DFT results

| Compound | Symmetry | System | Theory | Remark | Result | experimental value |
|---|---|---|---|---|---|---|
| Pd2AuAgSn4 | P-3m1 | (10-10) slab, 10.8 Å thick | r²SCAN | - | γ_surf 0.82 J m-2 | - |
| ordered Zr0.4Ti0.6C | R-3m | neutral C vacancy (site 2 of 3), calculated in a cell of 40 atoms | GGA-PBEsol | - | near-Fermi-level density of states (DOS, window half-width ≈ 0.4 eV) 0.210 states/eV per atom | - |
| LaRuSn | C2/m | (001) slab, 14.9 Å thick | r²SCAN | - | near-Fermi-level density of states (DOS, window half-width ≈ 0.2 eV) 0.426 states/eV per atom | - |
| Sn4Se3S | Cm | - | M06-SX | - | calculated electronic band gap 0.94 eV | Sn4Se3S (alloy, Pnma): band gap 0.94 eV (300 K) |
| ordered Cd0.5Hg0.5Se0.5Te0.5 | P2 | Zn dopant on a Hg site (next to 2 Se and 2 Te), 1/6 substitution | HSE | - | calculated largest Eg near the Fermi energy 0.847 eV; calculated E_LUMO − E_HOMO 0.847 eV | - |
| W2Cr2CN3 | P-6m2 | neutral C vacancy, calculated in a cell of 32 atoms | LAK | - | near-Fermi-level density of states (DOS, window half-width ≈ 0.4 eV) 0.497 states/eV per atom | - |
| MgPb4Se5 | C2/m | (100) slab, 12.2 Å thick | LDA | doubtful: it includes the strain energy of another functional's geometry | γ_surf 0.52 J m-2 | - |
| TlInBr3 | R3 | Ga dopant on a Tl site (site 1 of 2), 1/6 substitution | PET-OMAD-S (machine-learned potential) | - | ΔE_sub 0.79 eV | - |